## Li$_2$MgBr$_4$ (Cmmm), strained +1.5% in shear between [100] and [001]
rVV10 results
softest optical mode frequency at q = 0 (negative if unstable): 68.34 cm-1

## SeOF$_2$ (P1)
B3LYP results
theoretical band gap: 5.34 eV

## Ta$_8$SiC$_3$ (P$\bar{3}$m1)
DFT-PBEsol results
cell volume per atom: 14.6 Å3/atom

## Sc5Cr (Cmmm)
PET-OMat-S (machine-learned potential) results
remark: not the ground state
bulk elastic modulus: 51 GPa

## MgZn$_5$S$_4$Se$_2$ (P3m1), +2% biaxial strain parallel to (0001)
DFT-r2SCAN results
cell volume per atom: 21.7 Å3/atom

## Ba$_2$Sr$_2$Cd$_4$Si$_3$Ge (I4mm)
DFT-r2SCAN results
N(E) within ~0.4 eV of E$_F$: 0.169 states/eV per atom

## Hf$_2$Mo (I4/mmm)
DFT-r2SCAN results
mass per unit volume: 12.66 g/cm³
mean nearest-neighbour (NN) spacing: 2.839 angstrom
lattice constant a: 3.378 angstrom
cell parameter along the c axis: 10.41 angstrom
average Hf-site bond length (14 nearest neighbors): 3.174 angstrom

## Pt$_2$CuAl (P4/mmm)
MS-PBEl results
cell volume per atom: 13.6 Å3/atom

## Ag$_2$HfWO$_6$ (R$\bar{3}$)
DFT-HSE06 results
bulk elastic modulus: 174 GPa

## ZnHg3SSeTe2 (Cm)
PET-OMAD-S (machine-learned potential) results
enthalpy of formation: -0.24 eV atom⁻¹

## TlCoF$_6$ (R$\bar{3}$)
DFT-PBEsol results
softest optical mode frequency at q = 0 (negative if unstable): 109.1 cm-1

## 1T-PtS2 (P-3m1)
HSE06+D3 results
cell volume per atom: 18.5 Å3/atom
expt.: volume 18.26 Å³/atom (diffraction)

## Zn$_2$As$_2$O$_7$ (C2/m), with the lattice vectors of Mn$_2$As$_2$O$_7$
DFT-PBEsol results
remark: without LO-TO splitting
ω$_{max}$(Γ): 909 cm-1

## CdZn5S4Se2 (P3m1)
DFT-r2SCAN results
lattice constant a: 3.924 angstrom
cell parameter along the c axis: 19.36 angstrom
mass per unit volume: 4.666 g/cm³
mean nearest-neighbour (NN) spacing: 2.363 angstrom

## GaCl$_3$ (P$\bar{1}$), at 1.5 GPa
r2SCAN+D3(BJ) results
remark: doubtful
theoretical direct gap E$_g$,dir: 4.383 eV

## Mo$_2$CoP (Amm2)
DFT-PBEsol results
enthalpy of formation: -0.35 eV atom⁻¹

## Ni5ZnSe (P4/mmm)
DFT-PBEsol results
C$_{44}$: 97.23 GPa
polycrystalline Poisson's ratio ν (Hill average): 0.331
longitudinal wave speed c$_L$ in a polycrystal: 5.598 km/s
v$_t$ (polycrystal): 2.812 km/s
θ$_D$ from elastic constants: 411.9 K

## BaScF$_5$ (P4/mmm)
PET-MAD-S 1.6 (machine-learned potential) results
softest optical mode frequency at q = 0 (negative if unstable): 102.5 cm-1

## Ba$_3$GaO$_5$ (I4/mcm)
SCAN+rVV10 results
cell volume per atom: 16.9 Å3/atom

## SrZn2Ga (R-3m)
PET-OMAD-S (machine-learned potential) results
remark: without LO-TO splitting
ω$_{max}$(Γ): 201 cm-1

## NbHfCN (I-4m2)
PBEsol+DMFT results
maximum PM-phase persistent d-shell moment: 0.069 μB
largest instantaneous d-shell moment m$_{inst}$: 1.638 μB
quasiparticle mass enhancement: 1.060

## Ge4SiC3 (P3m1)
MACE-MPA-0 (machine-learned potential) results
enthalpy of formation: 0.39 eV atom⁻¹

## Pb$_3$ZnSe$_4$ (Amm2)
PET-OMat-S (machine-learned potential) results
cell volume per atom: 29.7 Å3/atom

## rock-salt AgCl (Fm-3m)
PET-OMAD-S (machine-learned potential) results
arithmetic mean of the Voigt and Reuss shear moduli: 7.98 GPa
Young's modulus (Voigt–Reuss–Hill average): 22.80 GPa
C$_{11}$: 75.25 GPa
C$_{12}$: 42.50 GPa
C$_{44}$: 4.71 GPa
polycrystalline Poisson's ratio ν (Hill average): 0.429
expt.: shear modulus 8.1 GPa (rock salt, 300 K, Hill average of single-crystal constants, ultrasonic pulse), Young's modulus 20 GPa, C11 60 GPa (NaCl structure), C12 36 GPa (single crystal, 298 K), C44 6.24 GPa (NaCl type, single crystal, 300 K, adiabatic), Poisson's ratio 0.41 (cerargyrite)

## CdAlAsO (Pca2$_1$)
optPBE-vdW results
enthalpy of formation: -1.06 eV atom⁻¹

## TaNb$_2$RuN$_4$ (Pmm2)
DFT-r2SCAN results
mass per unit volume: 10.22 g/cm³
mean nearest-neighbour (NN) spacing: 2.180 angstrom
lattice constant a: 2.873 angstrom
lattice parameter b: 5.857 angstrom
cell parameter along the c axis: 5.059 angstrom
average Ru-site bond length (6 nearest neighbors): 2.300 angstrom

## CuScSe$_2$ (P4/mmm)
DFT-PBEsol results
mass per unit volume: 5.918 g/cm³
mean nearest-neighbour (NN) spacing: 2.647 angstrom
lattice constant a: 3.758 angstrom
cell parameter along the c axis: 5.294 angstrom
average Cu-site bond length (6 nearest neighbors): 2.654 angstrom
expt.: CuScSe2 (trigonal, P-3): density 5.39 g/cm³ (X-ray)

## Nb$_4$VCrC$_2$N$_4$ (Cm), +1.5% biaxial strain parallel to (100)
DFT-r2SCAN results
longest Cr–neighbour distance in the first coordination sphere: 2.188 angstrom
strain component in the direction normal to (100): -0.933 %

## MgRhNiIn (F$\bar{4}$3m)
MS-B86bl results
N(E) within ~0.2 eV of E$_F$: 0.557 states/eV per atom
mean magnitude of the group velocity on the Fermi surface: 4.343 10⁵ m/s

## B$_7$P$_2$As$_3$Sb$_2$ (R3m)
DFT-PBEsol results
enthalpy of formation: 0.06 eV atom⁻¹

## ferroelectric LiNbO$_3$ (R3c), -0.5% biaxial strain parallel to (0001)
optB88-vdW results
theoretical direct gap E$_g$,dir: 3.688 eV
expt.: unstrained LiNbO3 (R3c): smallest direct gap 4.12 eV (optical absorption)

## Mg$_3$Y$_3$PdSi$_2$ (P$\bar{6}$2m)
DFT-HSE06 results
remark: doubtful: it includes the strain energy of another functional's geometry
enthalpy of formation: -0.79 eV atom⁻¹